DFT results

r²SCAN + spin-orbit coupling gives Sc$_{2}$Fe$_{3}$Ga$_{4}$ [Fmmm] a spin magnetization μ₀M of 0.43 T. r²SCAN + spin-orbit coupling predicts that CrCo4Ni [P4/mmm] has a spin magnetization μ₀M of 1.33 T. r²SCAN + spin-orbit coupling predicts that FeCo$_{5}$Al$_{4}$ [P4/mmm] has a spin magnetization μ₀M of 0.57 T. r²SCAN + spin-orbit coupling predicts that Li$_{2}$MnScS$_{4}$ [P2/m] has a spin magnetization μ₀M of 0.34 T. r²SCAN + spin-orbit coupling gives CaEuH$_{2}$Br$_{2}$ [P4mm] a spin magnetization μ₀M of 0.67 T. r²SCAN + spin-orbit coupling gives NaGdCu$_{2}$F$_{8}$ [I422] a spin magnetization μ₀M of 0.39 T. r²SCAN + spin-orbit coupling gives NbCoIrAl [F$\bar{4}$3m] a spin magnetization μ₀M of 0.40 T. r²SCAN + spin-orbit coupling gives AcMo(BO$_{3}$)$_{2}$ [R$\bar{3}$] a spin magnetization μ₀M of 0.28 T. r²SCAN + spin-orbit coupling gives WNi4Ir [F-43m] a spin magnetization μ₀M of 0.31 T. r²SCAN + spin-orbit coupling gives LaTiF6 [Immm] a spin magnetization μ₀M of 0.07 T. r²SCAN + spin-orbit coupling gives NaEuAlH$_{6}$ [F$\bar{4}$3m] a spin magnetization μ₀M of 0.84 T. r²SCAN + spin-orbit coupling predicts that V$_{2}$Mn$_{2}$Ga [I4mm] has a spin magnetization μ₀M of 0.18 T. r²SCAN + spin-orbit coupling predicts that Nb$_{6}$VPt [Pm$\bar{3}$] has a spin magnetization μ₀M of 0.15 T. r²SCAN + spin-orbit coupling gives Heusler Co$_{2}$FeGe a spin magnetization μ₀M of 1.51 T. When it is measured, the saturation moment per atom is 1.385 μB (full-Heusler). r²SCAN + spin-orbit coupling gives Zr2CoRu [Fm-3m] a spin magnetization μ₀M of 0.19 T. r²SCAN + spin-orbit coupling gives ScFe$_{10}$Si$_{2}$ [Immm] a spin magnetization μ₀M of 1.69 T. r²SCAN + spin-orbit coupling gives Fe$_{2}$AlSi [Pm$\bar{3}$m] a spin magnetization μ₀M of 0.11 T. r²SCAN + spin-orbit coupling gives ZrFe$_{4}$Rh [F$\bar{4}$3m] a spin magnetization μ₀M of 1.48 T. r²SCAN + spin-orbit coupling gives Mn$_{2}$In$_{2}$O$_{7}$ [Fd$\bar{3}$m] a spin magnetization μ₀M of 0.61 T. r²SCAN + spin-orbit coupling gives BaLaMnSe$_{3}$ [Cmcm] a spin magnetization μ₀M of 0.28 T. r²SCAN + spin-orbit coupling gives Mn$_{2}$GaSe$_{4}$ [Fd$\bar{3}$m] a spin magnetization μ₀M of 0.67 T. r²SCAN + spin-orbit coupling gives BiSnMoO$_{6}$ [P4$_{2}$nm] a spin magnetization μ₀M of 0.10 T. r²SCAN + spin-orbit coupling gives FeRuRhSi [F$\bar{4}$3m] a spin magnetization μ₀M of 1.04 T. r²SCAN + spin-orbit coupling predicts that ScMn$_{2}$Ni$_{9}$ [P4/mmm] has a spin magnetization μ₀M of 0.96 T.